Simulation summary

Zn(OH)2 (P212121) by r2SCAN+rVV10 -> shear elastic modulus 16 GPa, tensile modulus 45 GPa
AlSc3O6 (R-3) by r²SCAN -> shear elastic modulus 95 GPa, tensile modulus 246 GPa
Y2N (R-3m) by r²SCAN -> shear elastic modulus 31 GPa, tensile modulus 82 GPa
orthorhombic perovskite GaGdO3 by r²SCAN -> shear elastic modulus 91 GPa, tensile modulus 235 GPa
L12 AlCu3 by r²SCAN -> shear elastic modulus 49 GPa, tensile modulus 132 GPa; vs experiment: AlCu3 (bcc, Im-3m): Young's modulus = 81.4 GPa (polycrystal, 873 K)
MgCoSi2 (Cmcm) by r²SCAN -> shear elastic modulus 72 GPa, tensile modulus 179 GPa
monoclinic TaRbO3 by r²SCAN -> shear elastic modulus 29 GPa, tensile modulus 78 GPa
Ti3C2 (P-3m1), no spin by r²SCAN -> shear elastic modulus 45 GPa, tensile modulus 124 GPa
Bi4ZnLa2 (P-4m2) by r2SCAN+rVV10 -> shear elastic modulus 31 GPa, tensile modulus 80 GPa
Sn3Co2S3 (R-3) by r²SCAN -> shear elastic modulus 68 GPa, tensile modulus 167 GPa
MgWRh2 (P4/mmm) by r²SCAN -> shear elastic modulus 101 GPa, tensile modulus 255 GPa
L12 Al3Sc by r²SCAN -> shear elastic modulus 80 GPa, tensile modulus 186 GPa; vs experiment: shear modulus = 68 GPa, Young's modulus = 166 GPa (L1_2, 298 K)
SnZn2SiN4 (Pmn2_1) by r²SCAN -> shear elastic modulus 93 GPa, tensile modulus 237 GPa
Hf2ZnN (Cmcm) by r²SCAN -> shear elastic modulus 108 GPa, tensile modulus 265 GPa
Hf3SnO8 (P2) by r²SCAN -> shear elastic modulus 82 GPa, tensile modulus 216 GPa
PtLaGe2 (Immm) by r²SCAN -> shear elastic modulus 61 GPa, tensile modulus 155 GPa
HfNi2Sb (P6_3/mmc) by GGA-PBEsol -> shear elastic modulus 69 GPa, tensile modulus 182 GPa
HfMnGe (P-62m) by r²SCAN -> shear elastic modulus 83 GPa, tensile modulus 203 GPa
GaFe4Mn (P-1) by r²SCAN -> shear elastic modulus 67 GPa, tensile modulus 172 GPa
Ga3CuZr2 (Cm) by r²SCAN -> shear elastic modulus 76 GPa, tensile modulus 190 GPa
FeCr3As4 (P2/m) by r²SCAN -> shear elastic modulus 57 GPa, tensile modulus 144 GPa
Ba3Hf2O7 (I4/mmm) by r²SCAN -> shear elastic modulus 75 GPa, tensile modulus 189 GPa
K3HSe2O8 (C2/c) by r2SCAN+rVV10 -> shear elastic modulus 17 GPa, tensile modulus 42 GPa
ZrTi2O (Cmmm) by r²SCAN -> shear elastic modulus 97 GPa, tensile modulus 241 GPa
Ir3ScB (Pm-3m) by GGA-PBEsol -> shear elastic modulus 134 GPa, tensile modulus 343 GPa
zircon-type ScAsO4 by r²SCAN -> shear elastic modulus 77 GPa, tensile modulus 199 GPa
Zn3Co (I4/mmm) by r²SCAN -> shear elastic modulus 57 GPa, tensile modulus 150 GPa
Ta4Mo3Fe (Pmmm) by r²SCAN -> shear elastic modulus 96 GPa, tensile modulus 253 GPa
GaNi3La3 (Cmcm) by r²SCAN -> shear elastic modulus 9 GPa, tensile modulus 27 GPa
SeO2 (P4_2/mbc) by r2SCAN+rVV10 -> shear elastic modulus 15 GPa, tensile modulus 38 GPa
Co4Mn3Ge (I4/mmm) by r²SCAN -> shear elastic modulus 116 GPa, tensile modulus 293 GPa
Sc2CdO4 (Pnma) by r²SCAN -> shear elastic modulus 52 GPa, tensile modulus 140 GPa